{"compound": "LaLu2O6Y", "space_group": "R32", "method": "MACE-MPA-0 (machine-learned potential)", "atomic volume [Å3/atom]": 14}
{"compound": "N2NbTa", "space_group": "C2", "system": "biaxial ε∥ = -1%, (010) plane", "method": "r²SCAN+rVV10", "density of states within about 0.4 eV of the Fermi energy [states/eV per atom]": 0.112}
{"compound": "AsGaP2", "system": "isolated sheet, +0.75% uniaxial strain along the shortest lattice vector", "method": "r2SCAN", "remark": "doubtful", "E_vac − E_VBM [eV]": 5.9}
{"compound": "F7GaNiTl2", "space_group": "Imma", "method": "PBE+U", "atomic volume [Å3/atom]": 16}
{"compound": "trimolybdenum phosphide", "space_group": "I-42m", "system": "(001)-plane biaxial strain: -3.6%, cell clamped out of plane", "method": "r2SCAN", "average nearest-neighbor distance [angstrom]": 2.399, "shortest bond length from P to its first coordination sphere [angstrom]": 2.376, "first-shell P bond distance (max.) [angstrom]": 2.483}
{"compound": "double perovskite strontium magnesium tungstate", "space_group": "I4/m", "system": "-1% axial strain in the [001] direction", "method": "LDA", "remark": "doubtful", "hole effective mass (harmonic mean over directions) [mₑ]": 1.844}
{"compound": "NbO6Zr2", "space_group": "Immm", "method": "SevenNet-0 (machine-learned potential)", "bulk modulus K [GPa]": 209}
{"compound": "AuTe2I", "space_group": "Pmma", "system": "-1.5% biaxial strain in the (010) plane", "method": "r2SCAN", "cell length a [angstrom]": 12.79, "unit cell dimension b [angstrom]": 4.125, "c-axis length [angstrom]": 4.733, "calculated density [g cm⁻³]": 7.700, "average nearest-neighbor distance [angstrom]": 2.881, "shortest bond length from Au to its first coordination sphere [angstrom]": 2.713, "observed": "AuTe2I (Pmma): a = 12.579, b = 4.056, c = 4.741 Å (diffraction, on the paper's own axes)"}